First-principles data

Crystal, Space group, System, Theory, Remark, Result, expt.
vacancy-ordered double perovskite thallium hexachlorozirconate, -, -, vdW-DF-cx, -, ρ 4.84 g/cm³; energy relative to the most stable decomposition products -76 meV per atom, density 4.65 g/cm³
Cl4IK3, "P-3m1, trigonal", -, DFT-HSE06, -, calculated energy band gap 3.1 eV, -
BrClO4Sr, "Cm, monoclinic", -, DFT-r2SCAN, -, clamped-ion dielectric permittivity ε(∞) 3.15; lowest optical phonon frequency at Γ 86 cm⁻¹; frequency of the highest optical mode at the Γ point (LO–TO splitting included) 855 cm⁻¹, -
Cs2S2Se2Te, "C2/m, monoclinic", -, r2SCAN+rVV10, -, pressure derivative of the average refractive index (dn/dP) 63.65 10⁻³ per GPa; highest photoelastic stress coefficient 157.9 per TPa; largest longitudinal-mode acousto-optic figure of merit 709.04 10⁻¹⁵ s³/kg; maximum Brillouin figure of merit n⁷p²/(ρv) 5669 10⁻⁹ m² s/kg, -
RhHg4, Im-3m, -, DFT-PBEsol, -, magnetic moment 0.0 μ_B/atom, -
O2ScTl, "Pmmn, orthorhombic", -, DFT-r2SCAN, -, V/N 16 Å^3/atom, -
F3O5Sb3, "P1, triclinic", -, r2SCAN+D4, -, magnetic moment 0.0 μ_B/atom, -
B4ScV, "P6/mmm, hexagonal", -, "phonons alone in r2SCAN, at 300 K", -, mean free path of conduction electrons at 300 K with the r2SCAN meta-GGA 18.2 nm, -
cadmium metagermanate ilmenite, "R-3, rhombohedral", -, DFT-r2SCAN, -, ⟨mh*⟩ (r²SCAN) 3.19 m_e; conduction-band density of states effective mass 0.22 m_e; smallest principal value of the conduction-band effective mass tensor 0.22 m_e; largest principal value of the conduction-band effective mass tensor 0.23 m_e; interband spacing to the next-higher band at the electron band edge 4.26 eV; hole density-of-states effective mass 12.53 m_e, -
Li2Pt3Al6, P-3m1, pH: 7, "a Pourbaix diagram (r2SCAN, with tabulated energies of ions and oxides)", -, "aqueous decomposition free energy ΔG_pbx at 1.23 V and pH 7 4.59 eV atom⁻¹; dissolved plus gaseous atom fraction on an O- and H-free basis (pH = 7, E = 1.23 V) 18 %; volume of O-bearing solid corrosion products normalized to the volume of material consumed (pH 7, 1.23 V) 2.3", -
LiS2Sc, "I41/amd, tetragonal", -, DFT-HSE06, -, calculated minimum vertical gap between the valence and conduction bands 2.29 eV, -
CaPPt, "P-6m2, hexagonal", -, DFT-PBEsol, -, ω_log 14.7 meV; London magnetic penetration depth of the defect-free crystal 46 nm; superconducting coherence length in the clean limit 281 nm; spread of SC gap Δ(k) over the FS 28 %; electron–phonon coupling constant times mean square phonon energy 227 meV², -
CaH6Ir, "R3m, rhombohedral", -, DFT-r2SCAN, the magnetic order is undecided, maximum local magnetic moment 0.21 Bohr magnetons; spontaneous magnetization 0.13 T; Fermi-level spin polarization magnitude 100 %, -
BaNiSbSn2, "I4mm, tetragonal", -, "phonons alone in r2SCAN, at 300 K", -, mean free path of conduction electrons at 300 K with the r2SCAN meta-GGA 14.0 nm, -
B2 ScMg, Pm-3m, -, DFT-PBEsol, -, V/N 23 Å^3/atom, -
Li2Pd, I4/mcm, -, DFT-r2SCAN, -, V/N 16 Å^3/atom, Li2Pd (P6/mmm): volume 14.02 Å³/atom (diffraction)
Au3K3Sb2, "R-3m, rhombohedral", -, DFT-HSE06, -, calculated energy band gap 1.5 eV, -
B4IrRu, "Pmm2, orthorhombic", -, DFT-r2SCAN, -, calculated energy band gap 0.0 eV, -
AsBrSe, "P21/m, monoclinic", -, "an independent-particle absorption spectrum (r2SCAN, shifted to HSE06's gap)", -, ion-clamped dielectric constant within the independent-particle approximation (IPA) 10.64; zero-frequency birefringence at the independent-particle level 0.386; static refractive index in the independent-particle approximation 3.26; calculated absorption onset relative to the band gap 0.12 eV, -
Lu3Pd2CuAl3, P-62m, -, DFT-r2SCAN, -, formation enthalpy -0.8 eV atom⁻¹, -
rock-salt ZrO, Fm-3m, -, DFT-r2SCAN, -, V/N 12 Å^3/atom, volume 12.33 Å³/atom (diffraction)
CoSi2Th, "Cmcm, orthorhombic", -, DFT-r2SCAN, -, width of the photon-energy range with indefinite permittivity 0.00 eV; metric chroma (C*) 3; CIE 1976 lightness (L*) 75; a* (redness/greenness) 0.00; color coordinate b* 3; minimum plasma energy over polarizations 2.52 eV, -
As5CuGa2Si2, "C2, monoclinic", -, DFT-HSE06, -, magnetic moment 0.0 μ_B/atom, -
CaN2Ta, "P63/mmc, hexagonal", "wavelength: 555, thickness: 200", DFT-PBEsol, -, a* (redness/greenness) 2; color coordinate b* -19; metric chroma (C*) 19; flat-surface solar absorptance 51 %; visible light transmittance of a film 200 nm thick 3 %; width of the photon-energy range with indefinite permittivity 0.37 eV, -